We ran PBE on Re4Co3B4 (space group P4/mbm) and found that its maximum atom-resolved spin moment is 0.140 Bohr magnetons.

When 1T-VCl2 (space group P-3m1) is calculated with PBE+U (remark: not the ground state), the maximum atom-resolved spin moment is 2.637 Bohr magnetons.

We ran PBE+U on VCoInF₆ (space group P4₂nm) and found that its maximum atom-resolved spin moment is 2.780 Bohr magnetons.

Experimentally, WCuO4 (P-1) has an ordered moment of 0.67 μB (for Cu). When WCuO₄ (space group P-1) is calculated with mBJ, the maximum atom-resolved spin moment is 0.811 Bohr magnetons.

When Rb2CoP2O7 (space group Cc) is calculated with r²SCAN, the maximum atom-resolved spin moment is 2.670 Bohr magnetons.

When NbFeO₄ (space group Cmmm) (-1% biaxial strain in the (001) plane) is calculated with PBEsol (remark: not the ground state), the maximum atom-resolved spin moment is 3.723 Bohr magnetons, the elastic strain energy is 2.352 meV atom⁻¹ and the mean in-plane stress σ_∥ (positive = tensile) is -3.398 GPa.

When MnLi2O3 (C2/m) is measured, the ordered moment is 2.29 μB (for Mn, roughly, at 10 K, by neutron diffraction, on a single crystal). We ran PW91 on layered MnLi₂O₃ (space group C2/m) (+1.5% uniaxial strain along [100]) (remark: not the ground state) and found that its maximum atom-resolved spin moment is 2.699 Bohr magnetons.

When unstrained FeAs (orthorhombic MnP-type, Pnma) is measured, the ordered moment is 0.5 μB (powder, for Fe, 12 K, neutron diffraction). We ran PBE on westerveldite (FeAs) (-1.5% biaxial strain in the (100) plane) and found that its maximum atom-resolved spin moment is 1.145 Bohr magnetons.

Experimentally, MnGeO3 (orthorhombic, Pbca) at ambient pressure has an ordered moment of 4.27 μB (for Mn, 1.1 K, Mn II site). We ran mBJ on MnGeO₃ (space group R3c) (at 5 GPa) (remark: not the ground state) and found that its maximum atom-resolved spin moment is 4.535 Bohr magnetons.

We ran LDA on PbMnCl₆ (space group R3) (on the lattice of MnGeCl6) and found that its maximum atom-resolved spin moment is 2.595 Bohr magnetons.

We ran PBE on SrCeAlO4 (space group I4mm) and found that its maximum atom-resolved spin moment is 0.905 Bohr magnetons.

When ScFeTa2O8 (space group Imm2) is calculated with PBE, the maximum atom-resolved spin moment is 4.012 Bohr magnetons.

When NiLa₃O₆ (space group Cmc2₁) is calculated with PBE+U, the maximum atom-resolved spin moment is 2.030 Bohr magnetons.

Experimentally, CoF2 (P42/mnm) has an ordered moment of 2.57 μB (rutile, powder, for Co, neutron diffraction). When rutile-type CoF₂ is calculated with PBE, the maximum atom-resolved spin moment is 2.589 Bohr magnetons.

Measurements on Co2La2O3Se2 (I4/mmm) find an ordered moment of 3.5 μB (for Co, at 10 K, by neutron diffraction, on a powder). When Co₂La₂O₃Se₂ (space group I4/mmm) (spins alternating (101) planes) is calculated with PBEsol, the maximum atom-resolved spin moment is 1.498 Bohr magnetons.

In the lab, MnS (α, Fm-3m) shows an ordered moment of 5 μB (for Mn, low temperature, neutron diffraction). We ran revPBE on MnS (space group Cmc21) and found that its maximum atom-resolved spin moment is 3.974 Bohr magnetons.

We ran PBE on CoFe₅Sc₂B₂ (space group P4/mbm) and found that its maximum atom-resolved spin moment is 1.810 Bohr magnetons.

We ran PBE on Co₆Mn₆Y (space group C2/m) and found that its maximum atom-resolved spin moment is 2.780 Bohr magnetons.

As measured, Cr2S3 (R-3) has an ordered moment of 1.82 μB (β, for Cr, 4.2 K, Cr III site). We ran PBE on Cr₂S₃ (space group R-3) and found that its maximum atom-resolved spin moment is 2.288 Bohr magnetons.

When Mn2SeTe (space group P-6m2) (+1.6% biaxial strain in the (0001) plane, other dimensions held) is calculated with r²SCAN, the maximum atom-resolved spin moment is 4.285 Bohr magnetons.

When VWS₃Se (space group P3m1) (+3% uniaxial strain along [11-20]) is calculated with HSE03, the maximum atom-resolved spin moment is 1.020 Bohr magnetons.

When MnAuBa₄O₆ (space group Cmcm) is calculated with PBE+U, the maximum atom-resolved spin moment is 4.180 Bohr magnetons.

When Cr₁₂AsP₆ (space group P-6) is calculated with PBE, the maximum atom-resolved spin moment is 2.210 Bohr magnetons.

As measured, unstrained GaFeO3 (Pc2_1n, Pna21) has an ordered moment of 3.9 μB (for Fe, Fe1 site). We ran PBEsol on GaFeO3 (space group R-3) (-1.5% uniaxial strain along [1-100]) and found that its maximum atom-resolved spin moment is 3.851 Bohr magnetons, its elastic strain energy is 1.734 meV atom⁻¹ and its longitudinal stress in uniaxial tension (+) or compression (−) is -3.601 GPa.

We ran PBEsol on WFeCu2Sb2 (space group P4mm) (+4.5% uniaxial strain along [110], other dimensions held) and found that its maximum atom-resolved spin moment is 2.003 Bohr magnetons, its elastic strain energy is 22.45 meV atom⁻¹ and its longitudinal stress in uniaxial tension (+) or compression (−) is 9.390 GPa.

We ran LDA+U on sarcopside-type Ni₃P₂O₈ and found that its maximum atom-resolved spin moment is 1.734 Bohr magnetons.

When MnSr₂P₂O₉ (space group P2₁/m) is calculated with PBE+U, the maximum atom-resolved spin moment is 3.060 Bohr magnetons.

When NiPd₆Rh₂₁ (space group P4mm) is calculated with PBE, the maximum atom-resolved spin moment is 0.820 Bohr magnetons.

We ran PBE on AlFe₈Nb₃ (space group P3m1) and found that its maximum atom-resolved spin moment is 1.690 Bohr magnetons.

When VIrSb (space group Pbca) is calculated with PBE, the maximum atom-resolved spin moment is 0.000 Bohr magnetons.

We ran PW91 on a two-dimensional structure of CoCl₂ (-0.75% uniaxial strain along a shortest lattice vector) and found that its maximum atom-resolved spin moment is 2.511 Bohr magnetons, its elastic strain energy is 0.191 meV atom⁻¹ and its σ_2D (uniaxial, tensile positive) is -0.230 N/m.

We ran SCAN on VTaS₅ (space group Pm) (at 1 GPa) (remark: doubtful) and found that its maximum atom-resolved spin moment is 0.992 Bohr magnetons.